First-principles data

Task: estimate the PBEsol result for rhombohedral LaCuO3 (remark: without LO-TO splitting).
Answer: highest phonon wavenumber at q = 0 (without LO–TO splitting) 591 1/cm

Q: What does PBEsol give for Ca3AsBr3 [Pm-3m, #221]?
A: The wavenumber of the lowest-lying optical phonon at the Brillouin zone centre (negative if imaginary) is 38.14 1/cm, the mean κ_lat (T = 300 K) is 2.149 W/m-K and the average κL at 300 K (isotopically pure) is 2.169 W/m-K.

Task: estimate the WC result for Ta3In [P4/mmm].
Answer: volume per atom 18 A^3/atom

Task: estimate the rev-vdW-DF2 result for V4SeS7 [R3m, #160] (remark: doubtful: it includes the strain energy of another functional's geometry).
Answer: formation energy -1.0 eV per atom

Task: estimate the r²SCAN+D3(BJ) result for BaS2O6 [R3, #146] (using the CaS2O6 cell parameters).
Answer: theoretical Eg (direct) 6.351 eV

Task: estimate the rev-vdW-DF2 result for ScZr4NbSi4 [P4/m, #83] (remark: doubtful: it includes the strain energy of another functional's geometry).
Answer: formation energy -0.9 eV per atom

Q: What does r2SCAN give for Rb3LuBr6 [R-3, #148]?
A: The mean clamped-ion dielectric constant is 2.601, the long-wavelength refractive index n∞ averaged over polarisation directions is 1.613 and the birefringence n∥ − n⊥ relative to the optic axis is 0.011.

Task: estimate the PET-MAD-S 1.6 (machine-learned potential) result for TlInSeCl6 [I-4] (remark: without LO-TO splitting).
Answer: highest phonon wavenumber at q = 0 (without LO–TO splitting) 292 1/cm

Q: What does HSE06 give for Ga2AlAsSb2 [I-4m2] (-3% uniaxial strain along [110], other dimensions held)?
A: The mean density of states in a window of roughly ±0.2 eV centred on EF is 0.336 states/eV per atom.

Q: What does HISS give for Nb3Ru [Fm-3m, #225] (at a pressure of 10 GPa)?
A: The volume per atom is 16 A^3/atom.

Q: What does HSEsol give for AuCu2SbS4 [I-42m]?
A: The wavenumber of the lowest-lying optical phonon at the Brillouin zone centre (negative if imaginary) is 17.00 1/cm.

Task: estimate the optB88-vdW result for ZrSnO4 [Cmmm] (at 2 GPa).
Answer: theoretical Eg (direct) 2.132 eV

Task: estimate the SevenNet-0 (machine-learned potential) result for LaRhF6 [R-3, #148] (remark: without LO-TO splitting).
Answer: highest phonon wavenumber at q = 0 (without LO–TO splitting) 514 1/cm

Q: What does HSE06 give for AgCu5 [P4/mmm, #123]?
A: The volume per atom is 13 A^3/atom.

Task: estimate the PBEsol0 result for alpha-BiFeO3 ((0001)-plane biaxial strain: -3%).
Answer: theoretical Eg (direct) 4.381 eV, largest on-site spin moment 4.014 μB, energy relative to the unstrained structure 24.71 meV/atom and average in-plane normal stress (+ tensile, − compressive) -11.25 GPa
As measured, unstrained BiFeO3 (R3c) has an ordered moment of 3.8 μB (for Fe, approximate).

Q: What does HSEsol give for MgZn5O6 [P-3m1, #164] (at a pressure of 3 GPa)?
A: The theoretical E_gap is 3.2 eV.

Task: estimate the r2SCAN result for In2GaAlAsP3 [Cm, #8].
Answer: highest Gamma-point phonon wavenumber of the calculated cell 407.1 1/cm and energy of mixing ΔE_mix (reference states: In2GaAlAs4 and In2GaAlP4, both in space group Cm) 1.026 meV/atom

Q: What does PBEsol give for YScAg2 [P4/mmm, #123]?
A: The mean density of states in a window of roughly ±0.2 eV centred on EF is 0.764 states/eV per atom, the mean carrier speed at the Fermi energy is 4.033 10⁵ m/s, the isotropically averaged Drude plasma energy is 4.457 eV, the Drude ħω_p (ab-plane component) is 4.747 eV, the intraband plasma frequency ωp (E ∥ c) is 3.810 eV and the direction-averaged ρλ is 12.51 10⁻¹⁶ Ω m².

Q: What does PET-OMat-S (machine-learned potential) give for CuIn [P6/mmm, #191] (remark: without LO-TO splitting)?
A: The highest phonon wavenumber at q = 0 (without LO–TO splitting) is 198 1/cm.

Task: estimate the PBEsol result for SrMn2NAs [Cmcm] (on the lattice of CaMn2NAs).
Answer: wavenumber of the lowest-lying optical phonon at the Brillouin zone centre (negative if imaginary) 136.9 1/cm

Q: What does rev-vdW-DF2 give for Sr2Bi2Se7 [Imma, #74]?
A: The mean density of states in a window of roughly ±0.4 eV centred on EF is 0.303 states/eV per atom.

Q: What does RS-DDH give for AlSb [F-43m]?
A: The theoretical E_gap is 1.6 eV.
As measured, it has a band gap of 1.6 eV.

Task: estimate the r2SCAN result for RuNiCuAl2 [I4mm] (+2.4% uniaxial strain along [110]).
Answer: mean ε_trans -0.594 %

Q: What does PET-OMat-S (machine-learned potential) give for B4PAs2Sb [Pmm2, #25]?
A: The formation energy is 0.1 eV per atom.

Q: What does r²SCAN+D3(BJ) give for Ge2S3Te [Pm, #6] (using the Hf2S3Te cell parameters)?
A: The mean NN distance is 2.500 Å and the mean first-shell distance ⟨R⟩ for the Ge site is 2.527 Å.

Q: What does DD-r²SCANH give for Bi4Sb2S3 [P-3m1, #164] ((0001)-plane biaxial strain: +1.5%)?
A: The theoretical E_gap is 0.6 eV.

Q: What does MS2 give for InGa2AlSb4 [I-4, #82]?
A: The theoretical Eg (direct) is 0.644 eV.

Q: What does PBEsol give for rhombohedral Bi [R-3m, #166] ((11-20)-plane biaxial strain: -0.8%)?
A: The mean density of states in a window of roughly ±0.2 eV centred on EF is 0.101 states/eV per atom, the energy relative to the unstrained structure is 0.912 meV/atom and the average in-plane normal stress (+ tensile, − compressive) is -0.568 GPa.

Q: What does r2SCAN give for Nb2Mn [I4/mmm]?
A: The wavenumber of the lowest-lying optical phonon at the Brillouin zone centre (negative if imaginary) is 184.2 1/cm.

Q: What does PBEsol give for YC8 [P6/mmm]?
A: The theoretical E_gap is 0.0 eV.

Q: What does rSCAN give for SrCuBiS3 [Cmcm] (remark: doubtful: it includes the strain energy of another functional's geometry)?
A: The formation energy is -1.1 eV per atom.

Q: What does r2SCAN give for PtSi2 [Fm-3m, #225]?
A: The mean density of states in a window of roughly ±0.4 eV centred on EF is 0.264 states/eV per atom and the highest Gamma-point phonon wavenumber of the calculated cell is 415.7 1/cm.